First-principles data

1. NbW (0 1 0) surface (No. 65), 4.5 Å film: LDA calculated bandgap energy 0.00 eV
2. rocksalt ClLi: PBEsol calculated lowest direct bandgap 6.353 eV [experiment: band gap = 9.4 eV]
3. Sb2Se2Te (No. 166), neutral vacancy on the Sb sublattice, 35-atom cell, from the pure elements: PET-MAD-S 1.6+D3(BJ) (machine-learned potential) ΔE_f 1.04 eV
4. NaCl-type AgCl (0 0 1) surface, 16.3 Å film: PBE0@PBE E_vac − E_CBM 3.66 eV [experiment: AgCl (Fm-3m): electron affinity = 3 eV]
5. Bi2SSb2SeTe4, 2D sheet: r²SCAN+rVV10 mixing enthalpy ΔH_mix with respect to BiSbSeTe2 and BiSbSTe2 in the same 2D structure 0.262 meV atom⁻¹
6. ordered Hg0.5Zn0.5Te (11-20) surface (No. 160), 8.9 Å film: PBE+D3 (remark: doubtful: it includes the strain energy of another functional's geometry) γ_surf 0.29 J/m²
7. ordered AlSb0.25As0.75 (No. 215): r²SCAN+D3(BJ) hole effective mass (harmonic mean over directions) 0.242 m_e, polycrystalline shear modulus in the Voigt-Reuss-Hill approximation 41.54 GPa, Hill Young's modulus E_H 104.6 GPa, maximum phonon frequency at Γ (simulation cell) 398.1 1/cm, alloy formation enthalpy from the F-43m parent compounds AlAs and AlSb 32.42 meV atom⁻¹, Hill-averaged Poisson ratio 0.259
8. ordered Sn0.2Ge0.2Si0.6 (No. 160), Sb atom occupying a Si lattice site (site 2 of 6), 1 in 18: r2SCAN N(E) within ~0.4 eV of E_F 0.128 states/eV per atom
9. Br2CoCrS2 (No. 25), 2D sheet, 1 layer: rev-vdW-DF2 enthalpy of formation -0.68 eV per atom
10. HgIn, film, in (11-20) orientation,, about 7 Å thick, with Tl for the outermost Hg: LDA (remark: doubtful) N(E) within ~0.2 eV of E_F 0.514 states/eV per atom
11. BrKO3 (11-20) surface (No. 160), 14.8 Å film: SevenNet-0+D3(BJ) (machine-learned potential) γ_surf 0.27 J/m²
12. ordered Mg0.5Zn0.5O (No. 187), F atom occupying an O lattice site (next to 3 Mg and 2 Zn), 1 in 16: SevenNet-0+D3(BJ) (machine-learned potential) substitutional energy 0.52 eV
13. C5Si3 (No. 215): PBEsol Debye temperature (elastic) 1280 K
14. In2SeS (P-3m1), sheet, 2 layers: r²SCAN+D3(BJ) E_vac − E_VBM 6.09 eV
15. wurtzite GaP (P63mc), neutral H interstitial, 36-atom cell, Ga-rich: optB88-vdW (remark: doubtful: it includes the strain energy of another functional's geometry) ΔE_f 2.17 eV
16. monoclinic GaInO3 (1 0 0) surface (No. 12), 6.3 Å film: PBE (remark: doubtful: it includes the strain energy of another functional's geometry) γ_surf 0.42 J/m²